Calculated properties

[PBEsol] Au2Pt in P-3m1, no. 164, (10-11) face, 11.6 Å film: surface energy = 1.6 J/m2
[SevenNet-l3i5 (machine-learned potential)] La2OSe2 in Cmc21, (100) surface, 4.2 Å film: surface energy = 0.5 J/m2
[MS-PBEl] VRh3 in Pm-3m, Sb substituting for V, 1 in 8: density of states within about 0.4 eV of the Fermi level = 0.624 states/eV per atom
[r2SCAN+D3(BJ)-ATM+SOC] AsBa2NZn in P2_1/m, no. 11: hole mass (harmonic mean over directions) = 0.314 m_e
[PBEsol] Ba2Pd3AgIn4 in C222, Tl substituting for In (site 2 of 3), 1 in 12: substitution energy = 0.4 eV
[r2SCAN] Ga5N2PAs2 in R3m, S substituting for As (site 2 of 2), 1 in 8 (remark: doubtful): substitution energy = -0.8 eV
[r2SCAN] Pt6WZn in P4/mmm, no. 123, neutral vacancy on the tungsten sublattice (V_W), 32-atom cell: density of states within about 0.4 eV of the Fermi level = 0.564 states/eV per atom
[r2SCAN] AgAuPdY in I-4m2, no. 119, neutral vacancy on the yttrium sublattice (V_Y), 32-atom cell: mean outward shift of the defect site's first shell of neighbours = -0.082 Å, largest shift of a host atom = 0.149 Å
[rev-vdW-DF2] Ag2TcI6 in R-3, sheet, 1 layer: work function = 5.4 eV
[PBEsol] K2CaSn2S4 in C2/m, (100) surface, 13.0 Å film: ionization energy = 4.2 eV
[HSE06] scandium oxyorthosilicate (Sc2SiO5) in I4_1/amd, no. 141: calculated widest gap near the Fermi level = 4.513 eV, calculated gap between filled and empty levels = 4.513 eV
[PBEsol] KLiTlSb in R3m: volume = 31 Å³/atom
[PBEsol] GeO6V2 in C2/m, no. 12, (1 0 0) face, 6.9 Å film: net magnetic moment = 0.2 μB/atom
[r2SCAN] CoNi4Pt4 in I4/mmm, no. 139, iron dopant on a nickel site (Fe_Ni), 1 in 12: lattice constant a = 7.974 Å, lattice constant c = 3.694 Å, mean distance from the doped site to its 12 nearest neighbours = 2.623 Å, change in volume per atom = 0.297 %
[r2SCAN] Ir3Zn7 in P-1, Al substituting for Zn (site 4 of 4), 1 in 21: density of states within about 0.4 eV of the Fermi level = 0.309 states/eV per atom
[vdW-DF-cx] Ti6TlSnC2 in Fm-3m: bulk modulus = 157 GPa
[LDA] Co3Ga4 in R-3m, no. 166, (0001) face, 19.2 Å film (remark: doubtful: it includes the strain energy of another functional's geometry): surface energy = 1.7 J/m2
[r2SCAN] Al5RuTaTi in P4/mmm, no. 123, neutral vacancy on the ruthenium sublattice (V_Ru), 32-atom cell, from the pure elements: formation energy = 1.3 eV
[PBEsol] Ag2Cr2MnS6 in C2/m, no. 12, (0 1 0) face, 5.1 Å film: largest spin moment on one atom = 2.895 μB
[r2SCAN+rVV10] B2Ni3Pd in Fmm2, no. 42, neutral vacancy on the palladium sublattice (V_Pd), 36-atom cell: density of states within about 0.4 eV of the Fermi level = 0.579 states/eV per atom
[BEEF-vdW] Ag3Ga2Al6 in R-3m, In substituting for Al (next to 9 Al and 3 Ga), 1 in 24 (remark: doubtful): density of states within about 0.4 eV of the Fermi level = 0.330 states/eV per atom
[HISS] AuLaSi3Y in Fmmm, no. 69: density of states within about 0.4 eV of the Fermi level = 0.258 states/eV per atom
[HISS] Pt3U in P6_3/mmc, no. 194: density of states within about 0.2 eV of the Fermi level = 0.565 states/eV per atom, spin polarisation near the Fermi level = 73.40 %, largest spin moment on one atom = 1.665 μB; vs experiment: ordered moment 0.02 μB (for U, neutron scattering)
[PBEsol] Au3BiSn3 in R-3, no. 148: formation energy = -0.1 eV/atom